First-principles data

formula  space group  system  theory  volume [Å³/atom]  expt.
Kr  P6₃/mmc  -  PBEsol+D3(BJ)  46  -
N5 Ta3  Cmcm  -  r²SCAN  13  volume 12.73 Å³/atom (diffraction)
ScIrCoGe  F-43m  at 15 GPa  r²SCAN  13  -
TiIr  Pm-3m  at 8 GPa  PBEsol  14  TiIr (P4/mmm) at ambient pressure: volume 14.74 Å³/atom (diffraction)
Ag3 As1 S4  Pmn2₁  under biaxial strain of -1% in the (100) plane  PBEsol  22  unstrained Ag3 As1 S4 (Pmn21): volume 22.33 Å³/atom (diffraction)
Co4 Rh3 Ti1  Pmm2  -  SevenNet-0 (machine-learned potential)  13  -
Ti2CrN  P63/mmc  -  r²SCAN  13  -
Sn2Ge9Si5  R3m  -  PBEsol  23  -
O7 V2 Zn2  C2/c  -  PBE+U  14  O7 V2 Zn2 (C2/m): volume 12.71 Å³/atom (diffraction)
O6 Ta1 Ti1 Y1  P-31c  -  vdW-DF-cx  12  -
Mn1 Nb2  I4/mmm  -  PBEsol  15  -
AlB2-type USi₂  -  under biaxial strain of +1% in the (10-10) plane  HSE06  18  unstrained USi2 (P6/mmm): volume 20.08 Å³/atom (diffraction)
Cl2 Hg1 O2 Pb2  C2/m  -  HSE06  23  -
Bi1 Li7 O6  R3  -  PET-OMat-S+D3(BJ) (machine-learned potential)  10  -
Al2 Fe9 In1  P-3m1  -  PET-OMat-S (machine-learned potential)  13  -
Be1 Pb1 Se3 Sn1  I4mm  -  PBEsol  24  -
Co5 Ni3 Pd1 Pt1  Amm2  -  r²SCAN  12  -
Ba2 Fe1 O6 Ru1  P4/mmm  P4/mmm atomic arrangement with 67% mixed pairs  r²SCAN  13  -
Pb6 S1 Se1 Te4  Cm  -  HSE06  33  -
Co10 Nb1 W1  P312  at 1.5 GPa  r²SCAN  12  -
F6 Nb1 Sr1  Fm-3m  -1.2% uniaxial deformation along [110]  PBEsol  21  -
Br1 Ni1 O3 Sr2  P4/nmm  -  HSE06  17  -
Mo1 Si1 Zr1  Pnma  under biaxial strain of -2% in the (100) plane  PBEsol  16  -
Cu2 Ge1 S3  Imm2  -  PET-OMAD-S (machine-learned potential)  18  -